First-principles data

We ran BEEF-vdW on hexagonal GaKSi (space group P6₃/mmc) and found that its atomic volume is 28.2 Å³/atom. When tetragonal Hg₂P₄PbSn (space group I4̄) is calculated with PET-OMat-S (machine-learned potential), the atomic volume is 27.2 Å³/atom. We ran DFT-r2SCAN on primitive-mixed CuAu Cu₂S₄SnZn and found that its atomic volume is 19.8 Å³/atom. When Cu2S4SnZn (I-4) is measured, the volume is 20.02 Å³/atom (293 K, diffraction). We ran HSE06+D3(BJ) on hexagonal GaSSeTl (space group P6₃mc) (under biaxial strain of +3.6% in the (0001) plane) and found that its atomic volume is 25.8 Å³/atom.